Computed values

H$_{4}$MnO$_{2}$Cl$_{2}$ in C2/m, No. 12 was studied in GGA-PBEsol (remark: not the ground state), where its average volume per atom equals 12.8 A^3/atom. In experiments on it, the volume is 13.22 Å³/atom (diffraction).
Within LDA, Ni$_{4}$GeSi$_{3}$ in Pm, No. 6 is found to have an E$_{form}$ of -0.48 eV per atom.
Within LDA, Sb substituting for Ti in HfTiSe4 in P-3m1 (1 in 4) (remark: doubtful: it includes the strain energy of another functional's geometry) is found to have a substitution energy of 3.22 eV.
the rocksalt TiN (001) surface in Fm$\bar{3}$m, No. 225 (8.4 Å slab) was studied in PET-OMat-S (machine-learned potential), where its E$_{surf}$ equals 1.10 J/m².
the InSn (010) surface in C2/m, No. 12 (5.1 Å slab) was studied in GGA-PBE (remark: doubtful: it includes the strain energy of another functional's geometry), where its E$_{surf}$ equals 0.30 J/m².
the MgCdZn$_{2}$O$_{4}$ (010) surface in Amm2, No. 38 (4.0 Å slab) was studied in revTPSS, where its electron work function equals 5.54 eV.
Within PBE+D3, the BaSrBi (100) surface in Imm2, No. 44 (10.3 Å slab) (remark: doubtful: it includes the strain energy of another functional's geometry) is found to have an E$_{surf}$ of 0.62 J/m².
the CaMg$_{2}$Sb$_{2}$ (0001) surface in P$\bar{3}$m1, No. 164 (7.5 Å slab) was studied in HSE06@PBE, where its theoretical band gap equals 2.21 eV.
The (111) surface of LiGa3 in Pm-3m (7.0 Å film) was studied in vdW-DF-cx (remark: doubtful), where its average DOS within approximately ±0.2 eV of the Fermi level equals 0.361 states/eV per atom.
the wurtzite SiGe (10$\bar{1}$0) surface (slab thickness 6.8 Å, H-passivated) was studied in HSE06@PBE, where its theoretical band gap equals 1.71 eV. Experimentally, Si0.5Ge0.5 (alloy, amorphous) has an optical gap of 1.43 eV (film, hydrogenated a-Si,Ge:H, about 50 at.% Ge, magnetron sputtered, Tauc plot).
A two-dimensional structure of Sn$_{3}$SSe$_{5}$ in P31m, No. 157 (1L) was studied in rev-vdW-DF2 (remark: doubtful), where its ionization potential equals 6.29 eV.
Mg$_{2}$SiO$_{4}$ in P$\bar{3}$m1, No. 164 was studied in HSE06@PBE, where its theoretical largest gap near E$_{F}$ equals 6.599 eV and its theoretical energy gap between occupied and unoccupied states equals 6.599 eV. As measured, Mg2SiO4 (forsterite, Pnma) has an optical gap of 7.5 eV (single crystal, onset of absorption, possibly excitonic, band gap may be higher, optical transmission).
PbCdTe2 in R-3m was studied in GGA-PBE (remark: doubtful: it includes the strain energy of another functional's geometry), where its E$_{form}$ equals -0.32 eV per atom.
Within GGA-PBEsol, a two-dimensional structure of BiSb$_{5}$Se$_{9}$ is found to have an ionization potential of 5.48 eV.
The O$_\text{N}$ defect (site 2 of 4) in TiMoN$_{2}$ in P3m1, No. 156 (x_O = 6.25%) was studied in r²SCAN, where its spin polarisation near the Fermi level equals -10.07 %.
Within GGA-PBEsol, the neutral V$_\text{N}$ defect in Zr$_{2}$CN in R$\bar{3}$m, No. 166 (28-atom supercell) is found to have a mean radial displacement of the defect's first coordination shell (positive outward) of 0.071 angstrom and a largest atomic shift in the host crystal of 0.073 angstrom.
The neutral Ag$_\text{In}$ defect in Ag$_{3}$In in P$\bar{3}$m1, No. 164 (36-atom supercell) was studied in GGA-PBEsol (remark: doubtful), where its average DOS within approximately ±0.4 eV of the Fermi level equals 0.301 states/eV per atom.
SiO$_{2}$ in I$\bar{4}$, No. 82 was studied in GGA-PBE, where its average volume per atom equals 16.6 A^3/atom. As measured, SiO2 (P3221) has a volume of 12.54 Å³/atom (diffraction).
Within GGA-PBEsol, a neutral Al vacancy in InAlPSb in R3m (28-atom cell) is found to have a theoretical energy gap between occupied and unoccupied states of 0.000 eV.
Within PBE+D3(BJ), the NiAs-type SnCu (10$\bar{1}$0) surface in P6$_{3}$/mmc, No. 194 (7.1 Å slab) (remark: doubtful) is found to have an average DOS within approximately ±0.2 eV of the Fermi level of 0.606 states/eV per atom.
Within r2SCAN+rVV10, the orthorhombic PtSi (010) surface in Pnma, No. 62 (3.6 Å slab) is found to have a theoretical band gap of 0.00 eV. When bulk PtSi (B31, Pnma) is measured, the band gap is 0 eV (a metal, no gap).
Within r²SCAN, AgAl3 in R-3m is found to have a theoretical band gap of 0.00 eV.
the InGaP$_{2}$ (11$\bar{2}$0) surface in P3m1, No. 156 (8.1 Å slab) was studied in MACE-MPA-0 (machine-learned potential), where its E$_{surf}$ equals 0.52 J/m².
Within GGA-PBE, TiNi in P4/mmm is found to have an average volume per atom of 13.6 A^3/atom. Measurements on TiNi (P21/m) find a volume of 13.70 Å³/atom (diffraction).